Within HSE06, OsPS in No. 14 is found to have a calculated least direct gap of 2.08 eV.
Au3Cs7Sn4 in No. 215 was studied in PBE, where its formation energy equals -0.20 eV/atom.
AsLiMn in No. 129 was studied in r2SCAN, where its bulk modulus equals 48 GPa.
MnRuRhAs in P4/nmm was studied in the learned potential PET-OMATPES, at its own relaxed structure and not DFT's, where its volume in a learned potential, at its own relaxed structure equals 13.85 Å³ per atom, its formation energy in a learned potential, at its own relaxed structures equals -0.355 eV per atom and its energy above rivals in a learned potential, at its own relaxed structures equals 81 meV per atom.
PbSe4Tl2Zr in No. 15 was studied in r2SCAN, where its magnetic moment equals 0.00 μB/atom.
FeHg2O6W in No. 2 was studied in r²SCAN+U, where its volume equals 19.4 Å³/atom.
Pb3O2(SO4) in P21/m was studied in r²SCAN+rVV10, where its volume equals 16.0 Å³/atom. Experiment gives it a volume of 16.23 Å³/atom (diffraction).
Within r2SCAN, CoCuO3 in No. 148 is found to have a density of 6.33 g/cm³, an energy above competing phases of 7 meV/atom and a cohesive energy of 4.41 eV/atom.